Simulation summary

Ni1 Si1 V1 (space group F$\bar{4}$3m), in the unit cell of TaNiSi
functional: GGA-PBEsol
bulk modulus B: 113 GPa

Co3 Fe3 Pt1 W1 (space group P$\bar{4}$m2)
functional: MACE-MPA-0 (machine-learned potential)
bulk modulus B: 192 GPa

N2 Sc1 Y1 (space group P4/mmm), in the unit cell of ScInN$_{2}$
functional: GGA-PBEsol
bulk modulus B: 248 GPa

Ge1 Pb1 Si14 (space group P$\bar{4}$2m)
functional: MACE-MPA-0 (machine-learned potential)
bulk modulus B: 78 GPa

cubic SrZrO$_{3}$ (space group Pm$\bar{3}$m)
functional: r²SCAN
bulk modulus B: 167 GPa
expt.: SrZrO3 (Pnma): bulk modulus 157 GPa (powder, quoted from McKnight et al. and Knight and Bull)

C1 Mo1 Si1 W1 (space group P3m1)
functional: MACE-MPA-0 (machine-learned potential)
bulk modulus B: 232 GPa

Si-I
functional: GGA-PBE
bulk modulus B: 89 GPa
expt.: bulk modulus 99 GPa (diamond)

Al1 In3 P4 (space group P$\bar{4}$3m)
functional: PET-OMat-S (machine-learned potential)
bulk modulus B: 65 GPa